DFT results

Q: What does evGW0@r²SCAN give for IrP2 [P21/c, monoclinic]?
A: The theoretical bandgap is 1.4 eV.
Measurements on IrP2 (P21/c) find an optical gap of 1.1 eV (300 K, direct).

Task: estimate the r²SCAN+rVV10 result for FeNb2S6 [C2/m, monoclinic].
Answer: ΔHf -1.0 eV/atom

Q: What does HISS give for the stannite CuZn2InS4(100) surface [I-42m, tetragonal] (slab thickness = 10.8 Å)?
A: The IP is 6.1 eV.

Q: What does r²SCAN give for the BaCoSi2(100) surface [Pmmn, orthorhombic] (slab thickness = 5.8 Å)?
A: The average nearest-neighbour interatomic distance is 2.544 angstrom, the film thickness (nucleus to nucleus) is 4.680 angstrom and the closest atom–atom distance is 2.262 angstrom.

Q: What does r²SCAN+D3(BJ) give for a two-dimensional structure of ordered PtS1.5Se0.5 [C2/m, monoclinic] (2-layer)?
A: The cleaving energy is 0.4 J/m².

Task: estimate the HSE result for the AgCu(11-20) surface [R-3m, rhombohedral] (slab thickness = 8.3 Å).
Answer: theoretical bandgap 0.0 eV

Q: What does HISS give for the Mg2Zn3SSe4(010) surface [Imm2, orthorhombic] (slab thickness = 8.1 Å) (remark: doubtful: it includes the strain energy of another functional's geometry)?
A: The surface energy is 0.5 J/m².

Task: estimate the r²SCAN result for a neutral Li interstitial in cubic CdO2 [Pa-3] (24-atom cell).
Answer: maximum host-atom displacement 0.423 angstrom

Task: estimate the r²SCAN result for the Cs_Ba defect (site 2 of 2) in Ba2Bi2O7 [Imma, orthorhombic] (1 out of 8).
Answer: lattice parameter a 8.003 angstrom, b lattice parameter 11.12 angstrom, unit cell dimension c 8.215 angstrom, ⟨dNN⟩ (dopant site, 8-fold coordination) 3.015 angstrom and atomic volume change ΔΩ/Ω0 1.099 %

Task: estimate the r²SCAN+D3(BJ) result for the Sc3S2(0001) surface [R-3c, rhombohedral] (slab thickness = 5.8 Å).
Answer: surface energy 1.5 J/m²

Task: estimate the HSE result for the Zr4GaSi(101) surface [P4/mcc, tetragonal] (slab thickness = 8.3 Å) (remark: doubtful: it includes the strain energy of another functional's geometry).
Answer: surface energy 2.0 J/m²

Q: What does r²SCAN0 give for Zr2Sn2PtS10 [P3m1, trigonal]?
A: The theoretical max. energy gap near EF is 2.204 eV and the theoretical E_gap (HOMO-LUMO) is 2.204 eV.

Q: What does OFR2 give for a neutral Ir vacancy (site 2 of 2) in Y5Ir2Pb [Fmmm] (32-atom cell)?
A: The DOS within ~0.4 eV of EF is 0.964 states/eV per atom.

Q: What does HSE give for the high-temperature BaSiO3(001) surface (slab thickness = 12.4 Å)?
A: The electron affinity is 0.7 eV.

Task: estimate the HSE result for ScTiTaO6 [P42nm, tetragonal].
Answer: theoretical bandgap 3.9 eV

Q: What does AM05 give for the Mg_Ca defect (6-fold site) in Ca4PdO6 [R-3c, rhombohedral] (1 out of 16) (remark: doubtful: it includes the strain energy of another functional's geometry)?
A: The substitution energy is 0.6 eV.

Task: estimate the DFT-LDA result for the ZnInAsTe(11-20) surface [R3m, rhombohedral] (slab thickness = 10.7 Å).
Answer: IP 5.2 eV

Task: estimate the r²SCAN result for Co substituting for Ru in RuNi3Al4 [Cmmm] (1 in 4).
Answer: lattice parameter a 5.670 angstrom, b lattice parameter 8.260 angstrom, unit cell dimension c 4.114 angstrom, ⟨dNN⟩ (dopant site, 14-fold coordination) 2.638 angstrom and atomic volume change ΔΩ/Ω0 -1.107 %

Task: estimate the HSEsol result for a (100) thin film of SrAl2Te4 (thickness t ≈ 12 Å (ordered-cell indices)).
Answer: theoretical bandgap 2.4 eV

Task: estimate the HSE result for the HfNbTi2C4(010) surface [Cm, monoclinic] (slab thickness = 6.3 Å).
Answer: DOS within ~0.2 eV of EF 0.362 states/eV per atom

Q: What does GW (G0W0 from r²SCAN) give for the Hf2TiO6(001) surface [P42/mnm, tetragonal] (slab thickness = 9.4 Å)?
A: The theoretical bandgap is 5.3 eV.

Task: estimate the PET-OMat-S (machine-learned potential) result for a neutral Ti vacancy (site 1 of 3) in HfTi3Al2C2 [P3m1] (32-atom cell, from the pure elements).
Answer: defect formation energy 5.3 eV

Q: What does GGA-PBEsol give for the As_Se defect in BiSeO [I4/mmm, tetragonal] (1 out of 10) (remark: doubtful: the moment doesn't fit the electron count, so bands are partly filled on this k-mesh)?
A: The theoretical E_gap (HOMO-LUMO) is 0.000 eV.

Task: estimate the GGA-PBEsol result for the Mg_In defect (site 3 of 4) in In4SiS4 [Cc, monoclinic] (1 out of 16).
Answer: substitution energy -0.6 eV

Task: estimate the PET-OMat-S (machine-learned potential) result for Mg5NiRh5P [C2/m, monoclinic] (closely spaced dopants).
Answer: pair association energy (negative favors association) 0.105 eV

Q: What does r²SCAN give for a neutral Sc-on-Sb antisite in ScPd5Sb [P4/mmm] (28-atom cell)?
A: The DOS within ~0.4 eV of EF is 0.245 states/eV per atom.

Task: estimate the HISS result for the Y3PdCu2(110) surface [P4/mmm, tetragonal] (slab thickness = 9.7 Å) (remark: doubtful: it includes the strain energy of another functional's geometry).
Answer: surface energy 1.1 J/m²

Task: estimate the r²SCAN result for the Zr_Sc defect in YScAl4 [F-43m, cubic] (1 out of 8).
Answer: DOS within ~0.4 eV of EF 0.492 states/eV per atom

Task: estimate the BLYP result for the Na_Ta defect in M'-type YTaO4 (12.5% Na doping).
Answer: theoretical max. energy gap near EF 3.158 eV and theoretical E_gap (HOMO-LUMO) 0.553 eV
In experiments on YTaO4 (P2/c), the optical gap is 5.1 eV (at an unstated temperature, from absorption and luminescence, on a powder).

Q: What does MS-PBEl give for the Ti3Cr2N5(001) surface [Immm, orthorhombic] (slab thickness = 21.9 Å)?
A: The workfunction is 3.1 eV.

Task: estimate the r²SCAN result for a neutral Ag vacancy (site 2 of 2) in Pd12Ag3Cu [P4/mmm] (32-atom cell).
Answer: avg. 1NN radial relaxation around the defect (+ outward, − inward) -0.053 angstrom and maximum host-atom displacement 0.087 angstrom

Task: estimate the r²SCAN result for HfTi3Rh4Si4 [Pm].
Answer: compression modulus 201 GPa